Computed values

According to PBEsol, K4Na2AsP (P-6m2) has a volume of 30.7 Å³/atom. At the r2SCAN level, hexagonal GaV4ZnC2 (P-6m2, hexagonal) (fixed MgV4GaC2 cell) shows a resistivity from phonons at 300 K (in the basal plane) of 41.33 μΩ cm, a resistivity from phonons at 300 K (along c) of 119.0 μΩ cm, an electron-phonon coupling constant λ of 0.442 and an electrons' mean free path at 300 K of 4.140 nm. According to PBEsol, tetragonal NbHfY2Si2 (P-4m2, tetragonal) has a density of states within about 0.2 eV of the Fermi level of 0.919 states/eV per atom, a shear modulus (Hill average) of 47.84 GPa, a Young's modulus (Hill average) of 124.2 GPa, an elastic constant C11 of 139.6 GPa, an elastic constant C12 of 106.5 GPa and an elastic constant C13 of 59.90 GPa. According to rVV10, Au2WS4 (I-42m) has an energy of formation of -0.28 eV/atom. According to SG4, monoclinic Nb7TaHf (Cm, monoclinic) has a density of states within about 0.4 eV of the Fermi level of 1.383 states/eV per atom and an energy of mixing from Ta2Nb7 and Hf2Nb7 in the C2/m structure of 5.517 meV/atom. According to PBEsol, triclinic GaAlIn2B2Sb6 (P1, triclinic) has a shear modulus (Hill average) of 32.85 GPa, a Young's modulus (Hill average) of 83.03 GPa, a Poisson's ratio (Hill average) of 0.264, a Vickers hardness (empirical estimate) of 4.960 GPa, a longitudinal speed of sound in a polycrystal of 4.250 km/s and a transverse speed of sound in a polycrystal of 2.407 km/s. At the HSE06 level, orthorhombic Al3InSb4 (Pmm2, orthorhombic) shows a calculated band gap of 1.52 eV. According to SevenNet-0 (machine-learned potential), tetragonal NiCu2W (I4/mmm, tetragonal) has a lowest optical phonon at the zone centre (negative if imaginary) of 114.7 cm⁻¹. According to EAM (force field), MoWPt8 (P4/m) has a shear modulus (Hill average) of 43.13 GPa, a Young's modulus (Hill average) of 121.8 GPa, a highest zone-centre vibration of the computed cell of 169.0 cm⁻¹, an energy of mixing from MoPt4 and WPt4 in the I4/m structure of -0.462 meV/atom, a Poisson's ratio (Hill average) of 0.412 and a longitudinal speed of sound in a polycrystal of 3.819 km/s. At the mBEEF level, tetragonal AlNi2Sc (P4/mmm, tetragonal) shows a volume of 13.6 Å³/atom. Experiment gives FePt3 (Pm-3m) a volume of 14.42 Å³/atom (diffraction). According to PBEsol, L12 FePt3 (Pm-3m) (remark: not the ground state) has a volume of 14.3 Å³/atom. According to optB88-vdW, orthorhombic Pd2InMg4Sr (Immm, orthorhombic) has a density of states within about 0.4 eV of the Fermi level of 0.495 states/eV per atom. At the TM level, rhombohedral YCaSeS (R3m, rhombohedral) shows an energy of formation of -2.09 eV/atom. At the PET-OMat-S (machine-learned potential) level, tetragonal Al3SbAs2 (I-4m2, tetragonal) shows an elastic constant C44 of 43.85 GPa, a Poisson's ratio (Hill average) of 0.260, a Vickers hardness (empirical estimate) of 5.193 GPa, a longitudinal speed of sound in a polycrystal of 5.280 km/s, a transverse speed of sound in a polycrystal of 3.007 km/s and an elastic Debye temperature of 337.4 K. In the lab, unstrained TaP (I41md) shows a highest zone-centre phonon of 411 cm⁻¹ (single crystal, Raman at room temperature). According to LDA, TaP (I41md) (+1.6% biaxial strain in the (001) plane, other dimensions held) (remark: without LO-TO splitting) has a top optical phonon of 400 cm-1. According to HSE06, rhombohedral PtFrF6 (R-3m, rhombohedral) (remark: doubtful: the cell isn't fully relaxed) has a density of states within about 0.4 eV of the Fermi level of 0.449 states/eV per atom.